Calculated properties

| Formula | Symmetry | Functional | Volume [Å³ per atom] | measured |
|---|---|---|---|---|
| Cd2Ga4GeAs4Se4 | I-4m2 | r2SCAN+rVV10 | 24.6 | - |
| Pb4La4Ti7O24 | I4/mmm | r2SCANh | 12.5 | - |
| tetragonal NdDyBiO₄Br | No. 99 | HSE06 hybrid DFT | 18.1 | - |
| hexagonal YRu₃B₂ | No. 191 | DFT (PBEsol) | 12.9 | volume = 13.13 Å³/atom (diffraction) |